Simulation summary

[PBEsol] rock-salt gallium antimonide: volume = 23.1 Å³/atom
[optB86b-vdW] VCrB2 (Amm2): volume = 8.6 Å³/atom
[SOGGA] ScHfSn (P4/nmm): volume = 22.5 Å³/atom
[r2SCAN] ordered Hf0.5Ti0.5GeO4 (Pmmm): volume = 10.4 Å³/atom
[PET-MAD-S 1.6 (machine-learned potential)] RuPt2CuAl2 (P-4m2): volume = 16.8 Å³/atom
[PET-OMAD-S (machine-learned potential)] MgNa2SiSe4 (I-42m): volume = 27.3 Å³/atom
[PET-OMat-S (machine-learned potential)] calcium orthostannate (Ca2SnO4) (Pbam): volume = 13.5 Å³/atom; vs experiment: volume = 13.02 Å³/atom (diffraction)
[HISS+SOC] Ba2SrGa2 (P-3m1): volume = 39.0 Å³/atom
[PBEsol] MgZnSe2 (P3m1), -3% uniaxial strain along [0001]: volume = 23.9 Å³/atom
[HSEsol] Mo2Ti3Mn (R-3m): volume = 14.7 Å³/atom
[PBEsol] LaAuSeTe (R-3m): volume = 28.8 Å³/atom
[r2SCAN+rVV10] TiNi2Cu (I-4m2): volume = 11.6 Å³/atom